Compound, Space group, Case, measured, Theory, Remark, Result
orthorhombic Ti3Mn, "Immm, no. 71", at 4.5 GPa, -, DFT (r2SCAN), -, first-shell Ti bond distance (max.) 3.019 Å; volume change -2.925 %
monoclinic Ag2CdSiSe3Te, "Cm, no. 8", +1.5% (100) biaxial strain, -, DFT (PBEsol), -, mean atomic volume 26.6 Å^3/atom
YScIn2N4, R-3m, at 15 GPa, -, DFT (r2SCAN), -, calculated VBM–CBM gap 2.40 eV
rhombohedral CdZn3GeO6, "R3m, no. 160", -, -, DFT (r2SCAN), -, ΔHf -1.38 eV per atom
triclinic In5SnBiSb2Te, "P1, no. 1", -, -, BEEF-vdW, -, GH 14.56 GPa; Hill-averaged Young's modulus 37.43 GPa; highest zone-center phonon frequency of the computed cell 169.0 cm⁻¹; Hill-averaged Poisson ratio 0.285; polycrystalline longitudinal sound velocity 2.991 km s⁻¹; S-wave velocity of the polycrystalline material 1.640 km s⁻¹
YCuS2, P2/m, -, -, WC, -, hole effective mass (harmonic mean over directions) 0.502 m_e
tetragonal MgZnGe2P4, "I-4, no. 82", cell parameters taken from MgCdGe2P4, -, DFT (r2SCAN), -, min. optical phonon freq. at Γ (imag. as negative) 105.9 cm⁻¹; ⟨ε∞⟩ 9.846; long-wavelength index of refraction (isotropic average) 3.138
MgRuPd2, P4/mmm, -, -, PET-OMat-S (machine-learned potential), -, mean atomic volume 15.3 Å^3/atom
cubic Mn (manganese), "Pm-3n, no. 223", -, -, PBEsol+DMFT, -, largest screened d-shell local moment in the paramagnetic phase 0.649 μB; largest unscreened (instantaneous) d-shell local moment 2.109 μB; quasi-particle mass in units of the bare band mass 1.768
rhombohedral AuCuBr6, "R-3, no. 148", -, -, PET-MAD-S 1.6 (machine-learned potential), -, ΔHf -0.28 eV per atom
rhombohedral Al2PAs, "R-3m, no. 166", -, -, r²SCAN-L, -, ΔHf -0.30 eV per atom
Ca2OTe, P4/nmm, -, -, DFT (r2SCAN), -, theoretical density 4.052 g/cm3; mean nearest-neighbour distance 2.502 Å; a-axis lattice constant 4.505 Å; c 9.034 Å; avg. 1NN shell distance (Ca site) 2.334 Å
trigonal Ge5C, "P3m1, no. 156", -, -, WC, -, DOS near EF (about ±0.2 eV) 0.105 states/eV per atom
monoclinic Ge3Sn3C2, "Cm, no. 8", -, -, DFT (r2SCAN), -, ΔHf 0.58 eV per atom
trigonal KHgInBr6, "P312, no. 149", -, -, DD-PBE0, -, calculated VBM–CBM gap 4.30 eV
Al4P2AsSb, R3m, "+3% biaxial strain in the (0001) plane, other dimensions held", -, r²SCAN+D3(BJ), -, calculated VBM–CBM gap 0.83 eV
trigonal SrCdSbH, "P3m1, no. 156", cell parameters taken from SrZnSbH, -, DFT (PBEsol), -, calculated VBM–CBM gap 1.14 eV
orthorhombic AlGaO2, "Imm2, no. 44", -, -, DFT (r2SCAN), doubtful: the cell and its end members may not have kept one structure, mixing energy relative to GaO and AlO in the Immm structure -57.49 meV/atom
monoclinic TiGeO4, "P2_1/c, no. 14", -, -, hybrid DFT (HSE06), -, calculated Eg (direct) 3.206 eV
monoclinic K2NaInI4, "P2/m, no. 10", -, -, PET-OMAD-S (machine-learned potential), -, min. optical phonon freq. at Γ (imag. as negative) 22.19 cm⁻¹
rhombohedral HgZn3S3Te, "R3m, no. 160", -, -, Stillinger-Weber (force field), -, min. optical phonon freq. at Γ (imag. as negative) 40.89 cm⁻¹
trigonal Ti2SiMoC4, "P3m1, no. 156", -, -, PET-OMat-S (machine-learned potential), without LO-TO splitting, top zone-centre optical mode 721 cm⁻¹
triclinic Au6Zn2Cu, "P-1, no. 2", -, -, PET-MAD-S 1.6 (machine-learned potential), doubtful, mean atomic volume 16.2 Å^3/atom
Hf2Pt3, I4/mmm, -, -, RPA@r²SCAN, doubtful: it includes the strain energy of another functional's geometry, ΔHf -1.15 eV per atom
Au2S, Pn-3m, at 4 GPa, -, QSGW, -, calculated Eg (direct) 3.794 eV
rutile GeO2, P42/mnm, -, formation enthalpy = -580.1 kJ/mol (298.15 K), SCAN+rVV10, -, ΔHf -1.93 eV per atom
rhombohedral In7P6Sb, "R3m, no. 160", "[1-100], [11-20] shear strain component = +4.5%", -, DFT (r2SCAN), -, mean nearest-neighbour distance 2.571 Å; minimum distance from P to its nearest neighbors 2.540 Å; first-shell P bond distance (max.) 2.600 Å
NbInPb, Cmcm, on the lattice of NbInSn, -, r²SCAN+SOC, -, DOS near EF (about ±0.2 eV) 0.339 states/eV per atom
tetragonal Cd4SSe2Te, "I-4, no. 82", -, -, DFT (PBEsol), -, C33 62.41 GPa; C44 21.90 GPa; highest zone-center phonon frequency of the computed cell 255.2 cm⁻¹; Hill-averaged Poisson ratio 0.363; polycrystalline longitudinal sound velocity 3.583 km s⁻¹; S-wave velocity of the polycrystalline material 1.661 km s⁻¹
tetragonal PtNiCuAl3, "P4mm, no. 99", -, -, MACE-MPA-0 (machine-learned potential), -, C44 85.15 GPa; Hill-averaged Poisson ratio 0.379; polycrystalline longitudinal sound velocity 5.170 km s⁻¹; S-wave velocity of the polycrystalline material 2.283 km s⁻¹; Debye temperature from elastic wave velocities 324.9 K
rhombohedral Ti2AlN, "R3m, no. 160", -, -, hybrid DFT (HSE06), -, DOS near EF (about ±0.4 eV) 0.333 states/eV per atom
monoclinic MgPSe2Br, "C2/m, no. 12", -, -, DFT (PBEsol), doubtful, static εr 31.7